DFT results

CaSnO₂S in P4/mmm, No. 123
functional: MACE-MPA-0 (machine-learned potential)
single-crystal elastic constant C44: 26.28 GPa
VRH Poisson's ratio: 0.249
longitudinal sound velocity vl (polycrystalline): 5.650 km s⁻¹
polycrystalline transverse sound velocity: 3.267 km s⁻¹
elastic Debye temperature θD: 419.1 K

Zr₃Mn₃Bi₂ in R32, No. 155, spins alternating (0001) planes
functional: AM05
near-Fermi-level density of states (DOS, window half-width ≈ 0.4 eV): 1.069 states/eV per atom
maximum site-projected spin moment: 2.804 μ_B

Nb₂VN₃ in P6̄m2, No. 187, +3.6% biaxial strain in the (0001) plane, other dimensions held
functional: DFT (r2SCAN)
average nearest-neighbour interatomic distance: 2.217 Å
shortest Nb–X distance (X in the first shell): 2.241 Å
longest Nb bond length in the first coordination shell: 2.261 Å

Ge5Se2Te3 in R-3m
functional: PET-OMat-S (machine-learned potential)
formation energy: -0.1 eV/atom

In₄Al₂N₄AsP in Cm, No. 8, +2% uniaxial strain along [010]
functional: DFT (LDA)
strain-induced change in total energy: 2.615 meV/atom
tension-positive uniaxial stress: 2.512 GPa

HfSnO4 in P-421m
functional: DFT-PBEsol
lowest q = 0 optical phonon frequency ν_opt (minus sign if imaginary): 96.99 cm^-1
average high-frequency dielectric constant: 4.588
orientationally averaged refractive index in the long-wavelength limit: 2.142
extraordinary minus ordinary refractive index: 0.122

ordered Al₀.₅In₀.₅N in P4/mmm, No. 123
functional: WC
atomic volume: 11 Å^3/atom

Ge in P43212
functional: PET-MAD-S 1.6 (machine-learned potential)
Voigt–Reuss–Hill shear modulus: 42.21 GPa
aggregate Young's modulus Y (VRH): 101.3 GPa
ΔE (vs. P63/mmc phase): 193.1 meV/atom
VRH Poisson's ratio: 0.200
theoretical Vickers hardness (Hv, empirical model): 6.373 GPa
longitudinal sound velocity vl (polycrystalline): 4.412 km s⁻¹
measured: Ge (Fd-3m): Young's modulus = 131.6 GPa (isotropic aggregate from single-crystal data), microindentation hardness = 800 kgf/mm², or 7.85 GPa (single crystal), longitudinal speed of sound = 5.41 km/s; Ge (cubic, Fd-3m): shear modulus = 53.82 GPa (298 K), Poisson's ratio = 0.278

HfO2 in Pca21
functional: DFT (LDA)
remark: doubtful: it includes the strain energy of another functional's geometry
formation energy: -4.0 eV/atom
measured: HfO2 (phase not stated): formation enthalpy = -271.5 kcal/mol (298 K)

Al₃P₂As in P3m1, No. 156
functional: revTPSS
calculated smallest direct gap: 2.524 eV

ZrNb₂N₃ in Immm, No. 71, on the lattice of TaNb2N3
functional: LAK
calculated band gap Eg: 0.0 eV

Cu3Au-type PtCu₃
functional: MS2
atomic volume: 12 Å^3/atom

rock-salt SnTe in Fm-3m
functional: DFT-PBEsol
longitudinal sound velocity vl (polycrystalline): 3.658 km s⁻¹
polycrystalline transverse sound velocity: 2.155 km s⁻¹
elastic Debye temperature θD: 226.0 K
measured: longitudinal speed of sound = 3005 m/s, transverse speed of sound = 1750 m/s (ultrasonic pulse echo), Debye temperature = 132 K (cubic)

Pb₃S₂Se in Cmmm, No. 65
functional: DFT-PBEsol
remark: doubtful: it includes the strain energy of another functional's geometry
energy relative to the ordered Imm2 structure: 0.189 meV/atom

ordered Mg₀.₂₅Zn₀.₇₅Te in P3m1, No. 156, on the lattice of CdZn3Te4
functional: DFT-PBE
calculated band gap Eg: 1.1 eV
measured: unstrained Mg0.25Zn0.75Te (alloy, F-43m): band gap = 2.4 eV (UV-vis-NIR transmittance)

ordered Sn₀.₂₅Si₀.₇₅C in P3m1, No. 156, +3% biaxial strain in the (0001) plane, other dimensions held
functional: PET-OMAD-S (machine-learned potential)
strain-induced change in total energy: 29.53 meV/atom
mean in-plane stress (negative in compression): 12.59 GPa

cubic STO in Pm3̄m, No. 221, -1.5% uniaxial strain along [111]
functional: DFT-PBEsol
calculated band gap Eg: 1.8 eV
measured: unstrained SrTiO3 (perovskite, Pm-3m): band gap = 3.25 eV (ellipsometry)

Hf₄ZnPbC₂ in P6̄m2, No. 187
functional: MACE-MPA-0 (machine-learned potential)
atomic volume: 17 Å^3/atom

Zn3S2Se in P3m1, +3% biaxial strain in the (0001) plane
functional: DFT-PBEsol
electron band mass: 0.13 m_0

ordered Zr₀.₅Ti₀.₅N in P4/mmm, No. 123, +0.5% uniaxial strain along [001]
functional: PET-OMat-S (machine-learned potential)
atomic volume: 11 Å^3/atom

Al₂Si₂O₇ in C2/c, No. 15
functional: revPBE
remark: doubtful: it includes the strain energy of another functional's geometry
formation energy: -2.7 eV/atom
measured: Al2Si2O7 (phase not stated): formation enthalpy = -767.5 kcal/mol (298 K)

WReTe4 in P21/m
functional: DFT (r2SCAN)
remark: doubtful: it includes the strain energy of another functional's geometry
formation energy: 0.0 eV/atom

ZnSn3O4 in I4mm
functional: PBE+D3(BJ)
static dielectric constant: 16

ScGa₂AlN₄ in P4̄2m, No. 111
functional: SevenNet-l3i5 (machine-learned potential)
remark: without LO-TO splitting
highest-frequency Γ mode without LO–TO splitting: 690 cm^-1

cubic perovskite rubidium magnesium fluoride
functional: DFT (LDA)
atomic volume: 13 Å^3/atom

Ti₂WVO₈ in Cmmm, No. 65
functional: r²SCAN+rVV10
remark: not the ground state
formation energy: -2.9 eV/atom

HfZrTi₂O₈ in I4̄m2, No. 119
functional: DFT (LDA)
calculated band gap Eg: 3.4 eV

TiNbC₂ in R3̄m, No. 166
functional: DFT-PBE
near-Fermi-level density of states (DOS, window half-width ≈ 0.2 eV): 0.322 states/eV per atom
⟨vF⟩: 6.055 10⁵ m/s

AgCuGa₂Se₄ in I4̄, No. 82, at 6 GPa
functional: hybrid DFT (HSE06)
calculated smallest direct gap: 1.550 eV

CoCu in P6̄m2, No. 187
functional: DFT-PBEsol
near-Fermi-level density of states (DOS, window half-width ≈ 0.2 eV): 1.060 states/eV per atom
⟨vF⟩: 3.089 10⁵ m/s
spin polarization near the Fermi level: -67.56 %
Voigt–Reuss–Hill shear modulus: 72.80 GPa
aggregate Young's modulus Y (VRH): 193.8 GPa
single-crystal elastic constant C11: 320.7 GPa

cesium strontium chloride (CsSrCl₃) in Cm, No. 8, -1.5% uniaxial strain along [100]
functional: DFT-PBEsol
remark: doubtful
longest Cs bond length in the first coordination shell: 4.303 Å

D022 niobium trialuminide in I4/mmm, No. 139, +0.75% biaxial strain in the (001) plane
functional: DFT-PBEsol
atomic volume: 16 Å^3/atom